At the PET-OMAD-S (machine-learned potential) level, Mg6SbAs3 [Cm] shows a volume of 22 Å³/atom.
According to PET-OMAD-S (machine-learned potential), Ba [Im-3m] (at 1.5 GPa) has a longitudinal speed of sound in a polycrystal of 1.837 km/s, a transverse speed of sound in a polycrystal of 0.580 km/s and an elastic Debye temperature of 53.36 K. When Ba (W type (bcc), Im-3m) at ambient pressure is measured, the transverse speed of sound is 1160 m/s, or 1.16 km/s. When Ba (bcc, Im-3m) at ambient pressure is measured, the longitudinal speed of sound is 2080 m/s (293 K) and the Debye temperature is 110 K.
According to LDA+SOC, VNbC [P3m1] (on the lattice of TaNbC) (remark: doubtful) has a mean Fermi velocity of 1.998 10⁵ m/s.
According to GW (G0W0 from LDA), marcasite FeS2 (under 5 GPa pressure) (remark: doubtful: the step to a band edge, which was taken from another method's bands, may not hold here) has a calculated band gap of 0.6 eV.
At the GW (G0W0 from PBE) level, sphalerite (ZnS) ((001)-plane biaxial strain: +0.8%) shows a calculated band gap of 3.3 eV. Experiment gives unstrained ZnS (β, F-43m) a band gap of 3.66 eV.
At the PET-MAD-S 1.6 (machine-learned potential) level, TiWRuAl [F-43m] shows a volume of 15 Å³/atom.
At the DFT (LDA) level, RuNiSi2 [P4/mmm] shows a density of states within about 0.2 eV of the Fermi level of 0.346 states/eV per atom and a mean Fermi velocity of 4.764 10⁵ m/s.
According to DFT (PBEsol), B3 AlAs (under 1.5 GPa pressure) has a volume of 22 Å³/atom. Measurements on AlAs (F-43m) at ambient pressure find a volume of 22.67 Å³/atom (diffraction).
According to hybrid DFT (HSE06), BN [F-43m] has a calculated band gap of 6.0 eV. Measurements on BN (F-43m) find a band gap of 6.4 eV (zincblende, 300 K, indirect).
According to DFT (LDA), MgZnSn [F-43m] has a lowest optical phonon at the zone centre (negative if imaginary) of 161.7 cm⁻¹.
At the PET-OMAD-S (machine-learned potential) level, L12 LuAl3 (remark: without LO-TO splitting) shows a highest zone-center phonon of 256 cm-1.
At the DFT (r2SCAN) level, fcc Pd ((001)-plane biaxial strain: +1.5%) shows a volume of 15 Å³/atom. In experiments on unstrained Pd (Fm-3m), the volume is 14.75 Å³/atom (diffraction).